Computed values

At the DFT (r2SCAN) level, CsTiCl3 (Imm2) shows a mean atomic volume of 28.3 Å^3/atom. At the r2SCAN+rVV10 level, NiSeS (Pca21) shows a mean atomic volume of 17.3 Å^3/atom. According to DFT (r2SCAN), stannite-type SnZnCu$_2$Se$_4$ has a mean atomic volume of 23.1 Å^3/atom. In the lab, SnZnCu2Se4 (I-42m) shows a volume of 22.93 Å³/atom (diffraction). According to DFT (r2SCAN), perovskite TaKO$_3$ has a mean atomic volume of 12.7 Å^3/atom. Experimentally, it has a volume of 12.69 Å³/atom (298 K, diffraction). According to DFT (r2SCAN), rhombohedral BiRbS$_2$ (No. 166) has a mean atomic volume of 28.8 Å^3/atom. According to r2SCAN+rVV10, Pb2SbTe2 (R-3m) (no spin) has a mean atomic volume of 33.1 Å^3/atom. According to hybrid DFT (HSE06), cubic Li$_4$SiO$_4$ (No. 215) has a mean atomic volume of 8.5 Å^3/atom. At the r2SCAN+U+rVV10 level, triclinic RbMn$_2$O$_4$H (No. 2) shows a mean atomic volume of 11.6 Å^3/atom. According to DFT-PBE, rock-salt ZrS has a mean atomic volume of 17.9 Å^3/atom. Measurements on ZrS (P4/nmm) find a volume of 19.88 Å³/atom (diffraction). At the hybrid DFT (HSE06) level, tetragonal VCa$_2$O$_4$ (No. 138) shows a mean atomic volume of 12.1 Å^3/atom. According to DFT (r2SCAN), monoclinic MgMnO$_4$H$_2$ (No. 6) has a mean atomic volume of 7.8 Å^3/atom. According to DFT (r2SCAN), cubic Cu$_2$TiMg (No. 225) has a mean atomic volume of 14.4 Å^3/atom. At the HSEsol level, monoclinic AgPS$_3$ (No. 12) shows a mean atomic volume of 21.5 Å^3/atom. In experiments on AgPS3 (C2/m), the volume is 21.13 Å³/atom (diffraction). At the DFT (r2SCAN) level, tetragonal SnIn$_2$MgSb$_4$ (No. 82) shows a mean atomic volume of 34.9 Å^3/atom. According to r2SCAN+U, tetragonal TiF$_2$ (No. 136) has a mean atomic volume of 13.3 Å^3/atom. As measured, TiF2 (Fm-3m) has a volume of 11.42 Å³/atom (diffraction). According to DFT (r2SCAN), quadruple perovskite Mn$_4$Cu$_3$CeO$_{12}$ has a mean atomic volume of 9.7 Å^3/atom.